{"formula": "FeB-type TiSi", "sg": "Pnma", "case": "(010) surface, 5.4 Å film", "xc": "GGA-PBEsol", "average nearest-neighbor distance [Å]": 2.432, "slab thickness between the outermost nuclei [Å]": 3.858, "shortest interatomic contact [Å]": 2.362}
{"formula": "ε-indium monoselenide", "sg": "P6̄m2", "case": "neutral indium interstitial, Se-rich chemical potentials, 32 atoms per supercell, biaxial ε∥ = +2% in (0001)", "xc": "PBEsol+D3", "remark": "doubtful: it includes the strain energy of another functional's geometry", "E_form [eV]": 2.48}
{"formula": "c-boron nitride(110) slab", "case": "thickness t = 12.8 Å", "xc": "HSE06@PBE", "computed lowest direct band-gap energy E_dir [eV]": 4.571, "observed": "BN (hexagonal (h-BN), P63/mmc): smallest direct gap 6.4 eV (film, 300 K, photocurrent spectroscopy)"}
{"formula": "Mo₃W", "sg": "R3̄m", "case": "neutral molybdenum monovacancy, 32-atom supercell, W-rich conditions", "xc": "r²SCAN", "remark": "doubtful: it includes the strain energy of another functional's geometry", "E_form [eV]": 3.02}
{"formula": "SnTe₂Zn", "sg": "R3m", "case": "isolated sheet, number of layers: 1", "xc": "PBE+D3(BJ)", "cleaving energy [J m-2]": 0.38}
{"formula": "Ag₂Cl₃Cs₂I₃", "sg": "Fmm2", "xc": "MACE-MPA-0+D3(BJ) (machine-learned potential)", "formation energy per atom [eV atom⁻¹]": -1.15}
{"formula": "Ge2CO2", "sg": "I-4m2", "case": "sheet, 5 layers", "xc": "MACE-MPA-0+D3(BJ) (machine-learned potential)", "cleaving energy [J m-2]": 0.79}
{"formula": "Cu₃S₃SeTa", "sg": "R3m", "xc": "GGA-PBE", "reciprocal of the direction-averaged inverse hole effective mass [m_e]": 0.781, "Hill shear modulus [GPa]": 23.97, "Hill-averaged Young's modulus [GPa]": 59.29, "ω_max(Γ) of the simulation cell [cm-1]": 404.6, "Cu₃TaS₄–Cu₃TaSe₄ mixing energy (P4̄3m endmembers as reference) [meV atom⁻¹]": -2.427, "Poisson's ratio (Voigt–Reuss–Hill average)": 0.237}
{"formula": "GeO₄Ti(100) slab", "sg": "Cmmm", "case": "thickness t = 12.8 Å", "xc": "MACE-MPA-0 (machine-learned potential)", "surface formation energy [J m-2]": 0.49}
{"formula": "Al₂GaInN₄(112̄0) slab", "sg": "P3m1", "case": "thickness t = 6.5 Å", "xc": "HSE06@PBE", "computed band gap [eV]": 2.45}
{"formula": "MnP-type IrSi", "sg": "Pnma", "case": "(001) surface, 12.5 Å film", "xc": "GGA-PBE", "near-Fermi-level density of states (DOS, window half-width ≈ 0.2 eV) [states/eV per atom]": 0.452}
{"formula": "tetragonal BaNi2As2", "sg": "I4/mmm", "case": "(100) surface, 8.2 Å film", "xc": "WC", "remark": "doubtful: it includes the strain energy of another functional's geometry", "surface formation energy [J m-2]": 0.78}
{"formula": "As₂Ga₃P", "sg": "Cm", "case": "sulfur on the arsenic site (site 1 of 4), 1 out of 8", "xc": "GGA-PBEsol", "energy of substitution [eV]": 0.30}
{"formula": "In3P2Sb", "sg": "Imm2", "case": "(010) surface, 12.9 Å film", "xc": "rSCAN", "valence band maximum below the vacuum level [eV]": 4.84}
{"formula": "Cd₂S₃SeTe₂Zn₄", "sg": "Cm", "xc": "MACE-MPA-0 (machine-learned potential)", "polycrystalline shear wave velocity [km/s]": 1.935, "Debye temperature from elastic wave velocities [K]": 218.4}
{"formula": "LaLuO₃ (lanthanum lutetium oxide)", "sg": "P2₁/m", "case": "(100) slab, thickness t = 11.9 Å", "xc": "PBE+D4", "conduction band minimum below the vacuum level [eV]": 1.86}